How well do first-principles methods describe Sm(HSeO3)(SeO3)·2H2O (P212121)?

### Volume
| source | value | notes |
|---|---|---|
| r2SCAN+rVV10 | 11.79 Å³/atom | calculated |
| expt. | 12.03 Å³/atom | 293 K, diffraction |